First-principles data

vdW-DF-cx run on Mg2CdSn2S5 (I4/mmm, tetragonal) finished: volume = 21.3 Å³/atom
DFT-PBE run on RuIrSi4 (R-3m, rhombohedral) finished: volume = 15.5 Å³/atom
MACE-MPA-0 (machine-learned potential) run on TaVCSi (R3m, rhombohedral), +2.25% biaxial strain in the (0001) plane finished: volume = 13.3 Å³/atom
rev-vdW-DF2 run on Ge2SbGaTe5 (P3m1), -1.6% biaxial strain in the (0001) plane finished: volume = 28.0 Å³/atom
PBE+D3(BJ) run on KNbO3 (P4mm), -2.4% biaxial strain in the (001) plane (remark: doubtful: it relaxed to a cell whose proportions differ from the given one's by over 8%) finished: volume = 13.0 Å³/atom; vs experiment: unstrained KNbO3 (P4mm): volume = 12.98 Å³/atom (diffraction)
DFT-PBEsol run on ordered In0.8Ga0.2Sb (Imm2, orthorhombic) finished: volume = 33.4 Å³/atom
GFN1-xTB (tight binding) run on AlB4N3As2 (Cm, monoclinic) (remark: doubtful: it relaxed to a cell whose proportions differ from the given one's by over 8%) finished: volume = 12.2 Å³/atom
DFT-PBEsol run on TiTa4NbC6 (P3m1, trigonal), +1.6% uniaxial strain along [0001] finished: volume = 10.9 Å³/atom
DFT-PBEsol run on Mg5ZnO6 (P31m), at 15 GPa finished: volume = 10.1 Å³/atom
DFT-PBEsol run on Ta2W2CN3 (Imm2, orthorhombic), +1.2% uniaxial strain along [100] finished: volume = 10.5 Å³/atom
PET-OMAD-S (machine-learned potential) run on HgZn3S2Te2 (P3m1, trigonal) finished: volume = 24.8 Å³/atom
MACE-MPA-0 (machine-learned potential) run on Cd2SnSiO6 (R3, rhombohedral) finished: volume = 12.1 Å³/atom